DFT results

Compound	Space group	Case	experiment	Theory	Remark	Result
2H-tin disulfide	P3̄m1, #164	-	smallest direct gap 2.88 eV (optical measurement)	rev-vdW-DF2	-	theoretical smallest direct gap 1.527 eV
Ba2 Cd1 O6 Te1	R3̄, #148	biaxially strained by +2.4% in the (0001) plane	-	SevenNet-0+D3(BJ) (machine-learned potential)	-	volume 15.4 Å³ per atom
Zr2Al	I4/mcm	-	-	HISS	-	volume 21.1 Å³ per atom
PtPdNi2	Cmmm	-	-	LDA (VWN)	-	theoretical band gap 0.00 eV
Al4 N1 P1 Sb2	Pm, #6	-	-	hybrid DFT (HSE06)	-	theoretical band gap 0.00 eV
Ba1 Li2 Se2 Sn1 Te2	Fmm2, #42	constrained to the Li₂SrSnTe₂Se₂ lattice	-	PBEsol+SOC	-	theoretical band gap 0.90 eV
MgSnF₆ (magnesium hexafluorostannate)	Fm3̄m, #225	-	-	DFT (PBEsol)	-	bulk modulus 76 GPa
Ba1 Cu2 S3 Se1 Sn1	P1, #1	-	-	DFT (PBEsol)	-	hole mass (harmonic mean over directions) 0.349 m_e; highest zone-centre vibration of the computed cell 366.6 cm⁻¹
Co1 H6 La1	R3̄m, #166	biaxially strained by -0.5% in the (0001) plane	-	PBE0	-	theoretical smallest direct gap 4.141 eV
beta-MoNi₄	-	-	-	DFT (PBEsol)	-	formation energy -0.11 eV per atom
N5 Ta2 V2 Zr1	P3m1, #156	constrained to the Ta₂NbV₂N₅ lattice	-	DFT (r2SCAN)	-	theoretical band gap 0.00 eV
Ag3 Ba2 Li1 Y2	I4mm, #107	uniaxial strain ε = -1% along [001]	-	DFT (PBEsol)	without LO-TO splitting	highest zone-center phonon 297 cm⁻¹
Br2 Cl1 Cs3	P3̄m1, #164	-	-	PBEsol+SOC	-	bulk modulus 13 GPa
As7 Ga5 In2	R3m, #160	-	-	PET-OMAD-S (machine-learned potential)	-	shear modulus (Hill average) 31.06 GPa; Young's modulus (Hill average) 79.33 GPa; elastic constant C11 105.5 GPa; elastic constant C12 37.56 GPa; elastic constant C13 32.03 GPa; elastic constant C33 119.9 GPa
As2 Os3	P3̄m1, #164	-	-	hybrid DFT (HSE06)	-	density of states within about 0.2 eV of the Fermi level 0.463 states/eV per atom
Mn1 Pb1 Pd2	Fm3̄m, #225	(001) biaxial strain, ε_∥ = +2.4%, ε_⊥ = 0	-	PET-OMat-S (machine-learned potential)	-	energy relative to the unstrained cell 12.39 meV/atom; mean in-plane stress, positive in tension 4.450 GPa
Ba1 Mg1 Te2	R3m, #160	-	-	PBEsol+D3(BJ)	-	formation energy -1.31 eV per atom
orthorhombic osmium diboride	Pmmn, #59	(001) biaxial strain, ε_∥ = +2%, ε_⊥ = 0	-	rev-vdW-DF2	-	density of states within about 0.2 eV of the Fermi level 0.212 states/eV per atom
CuAgZn2	Fm-3m	-	-	N12	-	theoretical band gap 0.00 eV
Al1 Cu2 Se4 Tl1	I4̄, #82	-	-	DFT (r2SCAN)	-	formation energy -0.52 eV per atom
ordered Si₀.₅Ge₀.₁Sn₀.₄	I4̄m2, #119	at 8 gigapascals	-	GFN1-xTB (tight binding)	-	lowest optical phonon at the zone centre (negative if imaginary) -63.78 cm⁻¹
ordered Sn₀.₂₅Si₀.₇₅	Pmmn, #59	-	-	hybrid DFT (HSE06)	-	theoretical band gap 0.81 eV
Cu1 Lu1 Se2	R3̄m, #166	-	-	DFT (PBEsol)	-	lowest optical phonon at the zone centre (negative if imaginary) 55.28 cm⁻¹
Al3 P1 Sb2	P3m1, #156	-	-	hybrid DFT (HSE06)	-	volume 26.2 Å³ per atom
Ge2 Ni1 Pd2 Ru1	P4̄m2, #115	-	-	GAM	-	formation energy -0.33 eV per atom
ZrSSe	P3m1	at 3 GPa	-	PBE0	-	theoretical smallest direct gap 2.525 eV
Au2HgGeTeSSe2	P1	-	-	HISS	doubtful: it relaxed to a cell whose proportions differ from the given one's by over 8%	theoretical smallest direct gap 1.942 eV; hole mass (harmonic mean over directions) 0.679 m_e
GeSi	P4/nmm	on the lattice of PdSi	Si0.5Ge0.5 (alloy, amorphous): optical gap 1.43 eV (film, hydrogenated a-Si,Ge:H, about 50 at.% Ge, magnetron sputtered, Tauc plot)	hybrid DFT (HSE06)	-	theoretical band gap 0.00 eV
F3 O3 Rb3 Te1	R3, #146	-	-	DFT (r2SCAN)	-	density 4.262 g/cm³; mean distance to the nearest neighbour 2.197 Å; lattice constant a 6.509 Å; mean distance from the Rb site to its first shell of neighbours 3.066 Å
Ag1 Te2 Y1	P2/m, #10	-	-	DFT (r2SCAN)	-	theoretical smallest direct gap 1.477 eV
Pt3 S1 Se4 Te1	Cm, #8	-	-	PET-OMAD-S (machine-learned potential)	doubtful: it includes the strain energy of another functional's geometry	formation energy -0.39 eV per atom
HgO (mercuric oxide)	R3m, #160	constrained to the CdO lattice	-	DFT (r2SCAN)	-	mean distance to the nearest neighbour 2.190 Å; mean distance from the Hg site to its 4 nearest neighbours 2.207 Å